## C3NbTaV (space group P3m1)
DFT-PBEsol results
V/N: 10 Å³ per atom

## F2Sn (space group Fm-3m), at the lattice parameters of PbF2
HSE06@PBE results
theoretical bandgap energy: 4.4 eV

## Ni3O4Zn (space group R-3m), +2% (0001) biaxial strain, out-of-plane dimension fixed
DFT-PBEsol results
largest atomic spin magnetic moment: 1.303 μB
strain energy: 9.576 meV per atom
mean biaxial stress (tension positive): 8.605 GPa

## D03 Fe3Si
DFT-PBEsol results
average electron speed at the Fermi level: 2.210 10⁵ m/s
largest atomic spin magnetic moment: 2.451 μB
isotropically averaged Drude plasma energy: 3.877 eV
orientationally averaged ρλ figure of merit: 9.652 10⁻¹⁶ Ω m²
expt.: ordered moment = 1.2 μB (for Fe)

## rock-salt SY
DFT-PBE results
V/N: 21 Å³ per atom
expt.: volume = 20.65 Å³/atom (diffraction)

## cubic BaO3Zr (space group Pm-3m), (111)-plane biaxial strain: +1%
DFT-PBE results
remark: without LO-TO splitting
highest optical phonon frequency at Γ: 464 cm⁻¹
expt.: unstrained BaO3Zr (cubic perovskite, Pm-3m): highest zone-centre phonon = 516 cm⁻¹ (single crystal, infrared reflectivity with Kramers-Kronig analysis)

## Pt4SiHf3 (space group Pm)
DFT (r2SCAN) results
formation enthalpy: -1.0 eV/atom

## CsCl-type LiHg (space group Pm-3m)
PBE+D3(BJ) results
electronic DOS in a window of about ±0.2 eV centered on the Fermi energy: 0.290 states/eV per atom
average electron speed at the Fermi level: 12.34 10⁵ m/s
Voigt–Reuss–Hill shear modulus: 23.88 GPa
modulus of elasticity (Hill average): 60.37 GPa
elastic tensor component C11: 61.20 GPa
elastic tensor component C12: 33.43 GPa